Calculated properties

TaBGe2 (R3m) by PBEsol → mass density 9.307 g/cm^3, mean nearest-neighbor separation 2.371 Å, unit-cell parameter a 3.186 Å, unit-cell parameter c 20.52 Å, average Ta-site bond length (3 nearest neighbors) 2.275 Å
Ge2HfN4 (Pm), (010) biaxial strain, ε = +4.5% by PBEsol → volume per atom 14.8 A^3/atom
Nb2VTaO10 (Cm) by PBEsol → unit-cell parameter a 7.620 Å, length of lattice vector b 7.520 Å, unit-cell parameter c 6.783 Å, mass density 5.194 g/cm^3, mean nearest-neighbor separation 1.855 Å, angle β between the conventional lattice vectors a and c 108.1 deg
3C-aluminum nitride, (111) biaxial strain, ε = -1% by PBEsol → lowest ω_opt(Γ) (< 0 if imaginary) 662.1 cm⁻¹
Ni5PtMn2 (P4/mmm), under uniaxial strain of -2% in the [100] direction by PBEsol → DOS near E_F (about ±0.2 eV) 1.078 states/eV per atom, spin polarization near the Fermi level 12.99 %, largest local spin magnetic moment μ_spin 3.218 Bohr magnetons, ΔE vs. the undeformed cell 2.527 meV per atom, uniaxial stress σ (positive in tension) -3.416 GPa
NbTaK2O6 (Pm), under uniaxial strain of +3% in the [001] direction by PBEsol → ΔE vs. the undeformed cell 4.208 meV per atom, uniaxial stress σ (positive in tension) 3.397 GPa
Hf3WSe5Te3 (P3m1), using the WMo3Se5Te3 cell parameters by rVV10 → mean nearest-neighbor separation 2.715 Å, average Hf-site bond length (6 nearest neighbors) 2.745 Å
ordered SnS0.5Se0.5 (P4/mmm), under uniaxial strain of +0.8% in the [100] direction by PBE → unit-cell parameter c 5.956 Å, mass density 5.459 g/cm^3, mean nearest-neighbor separation 2.978 Å, d_min(Sn–first shell) 2.978 Å, longest center-to-vertex distance in the Sn coordination polyhedron 2.983 Å, mean transverse strain ε_trans -0.237 %
GaInLu2O6 (P-6m2) by SevenNet-0 (machine-learned potential) → volume per atom 13.1 A^3/atom
Ag2CuSn (P-6m2), at 12 GPa by r2SCAN → ΔV/V_0 -9.939 %
GeSi6C6Sn (R3m), under uniaxial strain of +1% in the [11-20] direction by PBE → DOS near E_F (about ±0.4 eV) 0.122 states/eV per atom, ΔE vs. the undeformed cell 0.909 meV per atom, uniaxial stress σ (positive in tension) 2.387 GPa
VIr2NbO8 (Imm2) by MACE-MPA-0 (machine-learned potential) (remark: doubtful: it relaxed to a cell whose proportions differ from the given one's by over 8%; without LO-TO splitting) → highest phonon wavenumber at q = 0 (without LO–TO splitting) 702 cm⁻¹
NbWN2Cl2 (Cm) by PBE+D3(BJ) → enthalpy of formation -0.57 eV per atom
AlB7N8 (Cmm2) by HSE06@PBE → calculated minimum direct energy gap 5.301 eV
Zr2TiHfO8 (I-42m), +2.25% biaxial (001) strain at constant perpendicular cell length by r2SCAN → static k value 41.1
InN (F-43m), -4.5% biaxial strain in the (001) plane, other dimensions held by PBE → ΔE vs. the undeformed cell 60.07 meV per atom, mean in-plane normal stress in the tension-positive convention -14.43 GPa
LiCs2SbI6 (Fm-3m) by HSE06 → calculated minimum direct energy gap 2.737 eV
BaSr3F8 (R-3m), +1% biaxial strain in the (0001) plane by PBEsol → m_e* 0.50 m_0
Hf4CN3 (C2/m), initial space group C2/m, form 1 by r2SCAN → DOS near E_F (about ±0.4 eV) 0.243 states/eV per atom
Mn2O3 (Ia-3), +1.5% uniaxial strain along [001], other dimensions held by PBEsol → mean nearest-neighbor separation 1.925 Å, d_min(Mn–first shell) 1.917 Å, longest center-to-vertex distance in the Mn coordination polyhedron 2.246 Å
indium(III) antimonide-I by PBE → VRH shear modulus G 19.22 GPa, isotropic Young's modulus in the Voigt–Reuss–Hill (VRH) scheme 49.09 GPa, C11 53.81 GPa, C12 28.15 GPa, C44 25.20 GPa, VRH Poisson's ratio 0.277 [experimental value: shear modulus 22.1 GPa (isotropic average of measured elastic constants), Young's modulus 61.9 GPa (zincblende, isotropic polycrystal average), C11 67.2 GPa (zincblende, 298 K), C12 37.88 GPa (sphalerite, single crystal, extrapolated to 0 K), C44 30.2 GPa (cubic, single crystal, 298 K), Poisson's ratio 0.298 (isotropic average of measured elastic constants)]
WMoN (R3m) by r2SCAN → DOS near E_F (about ±0.2 eV) 0.525 states/eV per atom, mean carrier speed at the Fermi energy 3.999 10⁵ m/s
PdSTe (P3m1) by LDA (VWN) → DOS near E_F (about ±0.2 eV) 0.422 states/eV per atom
Fe2Co7Pt (P3m1) by EAM (force field) → lowest ω_opt(Γ) (< 0 if imaginary) 35.21 cm⁻¹